Formula	Space group	experimental value	Functional	Result
Hf$_{3}$TiZn$_{8}$	#156	-	r²SCAN	elastic constant (C11) 224 GPa; elastic constant (C12) 71.9 GPa; elastic constant (C13) 67.3 GPa; elastic constant (C33) 232 GPa; elastic constant (C44) 77.4 GPa; elastic constant (C14) 2.2 GPa
GeMgPt$_{4}$Zn$_{2}$	#123	-	r²SCAN	electrons per atom (filled shells, Ge 4p) 3.1; band centre from the Fermi level (filled shells, Ge 4p) -5.42 eV
EuMnS$_{3}$Tl	#11	-	r²SCAN	mean Bader basin volume (Tl) 30.8 Å³; mean Bader basin volume (Eu) 19.2 Å³; mean Bader basin volume (Mn) 11.1 Å³; mean Bader basin volume (S) 27.4 Å³
L12 InLa$_{3}$	-	-	r²SCAN	interband ε2 (3 eV) 8.5; interband ε2 (5 eV) 7.1
K2PbCd2Te4	C2/m	-	r²SCAN+SOC	valence spin splitting 0.00 meV; valence spin splitting coefficient α 0.00 eV Å; conduction spin splitting 0.00 meV; conduction spin splitting coefficient α 0.00 eV Å
PdIn2	I4/mcm	-	r²SCAN	volume 20.5 Å³ per atom
Cs$_{2}$GaI$_{6}$Ti	#71	-	r²SCAN+U+rVV10	energy of formation -1.16 eV per atom
La3GaC	C2/m	-	r²SCAN	hydrostatic bulk modulus 29.9 GPa
In$_{3}$Mg$_{3}$Rh$_{2}$Zn	#189	-	r²SCAN	quadrupole coupling size (In) 271 MHz; highest NQR line (In) 44.7 MHz
C$_{17}$H$_{12}$MnNO$_{4}$	#2	-	r²SCAN+rVV10	net moment 0.00 μB per atom
PtSe2O5	C2/c	-	r²SCAN+rVV10	distance to the next valence band 0.53 eV
InSi$_{2}$Sr$_{2}$	#127	-	r²SCAN	interband ε2 (3 eV) 12; interband ε2 (5 eV) 6.0
VPd14Sn	P4/mmm	-	r²SCAN	states at the Fermi level 1.05 per eV per atom
BrIrS	#59	-	r²SCAN+rVV10	electron mass (along b) 0.074 m_e; electron mass (along a) 2.4 m_e; electron mass (along c) 15 m_e
BaScPd2Ga2	P-3m1	-	r²SCAN	quadrupole coupling size (Sc) 8.91 MHz; highest NQR line (Sc) 1.91 MHz; field gradient Vzz (Pd) 8.99 ×10²¹ V/m²; field gradient's asymmetry (Pd) 0.00; quadrupole coupling size (Pd) 144 MHz; highest NQR line (Pd) 43.1 MHz
AlRu$_{2}$Sb	#225	-	r²SCAN	states at Fermi level with spin-orbit coupling 0.09 per eV per atom
HfNb$_{14}$Zr	#65	-	r²SCAN	states at the Fermi level per eV per atom of its element (Hf 5d) 1.17; states at the Fermi level per eV per atom of its element (Zr 4d) 1.22; states at the Fermi level per eV per atom of its element (Nb 4d) 1.20
InLiNa$_{2}$P$_{2}$	#72	-	r²SCAN	electron mass (along b) 0.49 m_e; electron mass (along a) 0.49 m_e; electron mass (along c) 1.3 m_e
Mn$_{5}$SiTi$_{6}$	#59	-	r²SCAN	mean Bader basin volume (Ti) 10.3 Å³; mean Bader basin volume (Mn) 16.6 Å³; mean Bader basin volume (Si) 20.0 Å³
FrIO$_{3}$	#160	-	r²SCAN	mean electron mass 0.75 electron masses
V4InC3	P63/mmc	-	r²SCAN	permittivity at 633 nm (ε1) -1.5; permittivity at 633 nm (ε2) 24
Ba$_{3}$CaO$_{9}$Sn$_{2}$	#164	-	r²SCAN	mean Bader charge (Ba) 1.60 e; mean Bader charge (Ca) 1.55 e; mean Bader charge (Sn) 2.57 e; mean Bader charge (O) -1.28 e
Ba$_{2}$FeSbSe$_{5}$	#62	-	r²SCAN+rVV10	net moment 0.00 μB per atom
SnTi$_{4}$Zn	#12	-	r²SCAN	elastic constant (C46) 5.5 GPa
Fe$_{3}$Pt	#71	Fe3Pt (Cu3Au type, Pm-3m): ordered moment 0.5 μB (for Pt, 4.2 K, atomically ordered)	r²SCAN	site moments (Pt) 0.54 μB
C8H24F6N7NiP	P-1	-	r²SCAN+rVV10	bulk modulus 17 GPa
Al$_{2}$Ca$_{2}$FeO$_{13}$Si$_{3}$	#11	-	HSE06	calculated band gap 1.90 eV
N$_{3}$Na$_{2}$U	#12	-	r²SCAN	hole mass (along b) 0.86 m_e; hole mass (at 6° from a) 1.9 m_e; hole mass (at 6° from the normal to the ab plane) 11 m_e
C$_{4}$H$_{8}$Cl$_{2}$O	#15	volume 12.37 Å³/atom (200 K, diffraction)	r²SCAN+rVV10	volume 11.2 Å³ per atom
CsFeBP2O8(OH)	P21/c	-	HSE06	sizes of the largest moments within atomic spheres (Fe) 4.07 μB
rhombohedral UB2C	No. 166	-	r²SCAN	electrons per atom (filled shells, C 2p) 3.1; band centre from the Fermi level (filled shells, C 2p) -5.07 eV
C18H13Br	P-1	-	r²SCAN+rVV10	field gradient Vzz (Br) 73.8 ×10²¹ V/m²; field gradient's asymmetry (Br) 0.07; quadrupole coupling size (Br) 551 MHz; highest NQR line (Br) 276 MHz